Calculated properties

[DFT-LDA] WMoSTe3 (P3m1), +2.4% [1-100] uniaxial strain: calculated band-gap energy = 0.00 eV
[GGA-PBEsol] SiO2 (P6322): calculated band-gap energy = 5.47 eV [measured: SiO2 (phase not stated): band gap 8.8 eV (approximate value)]
[rSCAN] La2NiZnO6 (R-3), -1.5% [0001] uniaxial strain: calculated band-gap energy = 1.21 eV
[GLLB-SC] GeS (germanium monosulfide), freestanding sheet, same cell size and shape as GeSe: calculated band-gap energy = 3.04 eV
[GGA-PBEsol] Hf2ZrTiO8 (Pm), -2.4% uniaxial strain along [001]: calculated band-gap energy = 2.99 eV
[PBEsol0] LiReO4 (Fd-3m): calculated band-gap energy = 6.28 eV
[LDA+U] CoZnO3 (R-3): calculated band-gap energy = 0.00 eV
[GGA-PBE] C14 HfAl2 (P63/mmc), +1.6% biaxial strain in the (0001) plane, other dimensions held: calculated band-gap energy = 0.00 eV
[optB88-vdW] MnFe3PdNi3 (P4mm): calculated band-gap energy = 0.00 eV
[PW91] cubic SrVO3, (111)-plane biaxial strain: +1%, cell clamped out of plane: calculated band-gap energy = 0.00 eV
[PBE0@PBE] Ga2AlN3 (P3m1): calculated band-gap energy = 4.33 eV [measured: Ga2AlN3 (alloy, P63mc): band gap 4.09 eV (film, photoluminescence peak)]
[HSE06@PBE] KBiHf2O6 (Amm2), biaxial ε∥ = +4.5%, (001) plane: calculated band-gap energy = 4.63 eV
[r2SCAN meta-GGA] gamma′-Cu3Al, biaxial ε∥ = +1%, (010) plane: calculated band-gap energy = 0.00 eV
[HSE06@PBE] Ba3SrMo4O16 (P1), biaxial ε∥ = +1.5%, (010) plane: calculated band-gap energy = 5.81 eV
[GW (G0W0 from PBE)] beta-H2CdO2, biaxial ε∥ = -2.4%, (0001) plane: calculated band-gap energy = 3.43 eV [measured: H2CdO2 (P-3m1): band gap 4.45 eV (nanostructure, 40 nm, optical absorption)]
[GGA-PBE] NiGeSTe (R3m), on the lattice of SnGeSTe: calculated band-gap energy = 0.00 eV
[SCAN] TaNbCN (P4/mmm), +3% [001] uniaxial strain: calculated band-gap energy = 0.00 eV
[GGA-PBE] FeTaSe4 (P-6m2): calculated band-gap energy = 0.00 eV
[HSE06@PBE] Si2GeO6 (C222), biaxial ε∥ = -2%, (001) plane: calculated band-gap energy = 6.64 eV
[GGA-PBE] BiSbO4 (bismuth antimonate) (Cmmm), uniaxial ε_[001] = +2.4%, ε⊥ = 0: calculated band-gap energy = 0.65 eV
[GGA-PBEsol] SrCaTi2O6 (P4mm): calculated band-gap energy = 1.81 eV
[HSE06@PBE] Pb2P2S7 (C2), +0.5% [001] uniaxial strain: calculated band-gap energy = 2.39 eV
[HSE06@PBE] ordered Ge1.5Si1.5N4 (Pm), biaxial ε∥ = -0.5%, (100) plane: calculated band-gap energy = 4.89 eV
[GGA-PBEsol] WSSe (P-6m2): calculated band-gap energy = 0.84 eV [measured: WSSe (P3m1): optical gap 1.84 eV (film, 1 layer, photoluminescence band centre)]
[HSE06@PBE] RbBH8O7 (P-1): calculated band-gap energy = 6.18 eV
[PBE0@PBE] 2H-silicon carbide, B4-type starting model: calculated band-gap energy = 3.84 eV [measured: band gap 3.2 eV (2H)]
[r2SCAN meta-GGA] V8CO (P4/mmm), 6 GPa: calculated band-gap energy = 0.00 eV
[r2SCAN meta-GGA] Ta3SbS10 (P4mm): calculated band-gap energy = 0.00 eV
[GGA-PBE] AuCu5I6 (P3m1), biaxial ε∥ = -2%, (11-20) plane: calculated band-gap energy = 1.32 eV
[GW (G0W0 from PBE)] ordered Hf0.5Zr0.5O2 (P-4m2), (001)-plane biaxial strain: -2.25%, cell clamped out of plane: calculated band-gap energy = 6.01 eV
[GGA-PBE] TiSeS, freestanding sheet: calculated band-gap energy = 0.00 eV
[r2SCAN meta-GGA] K2CO3 (P63/mmc): calculated band-gap energy = 4.11 eV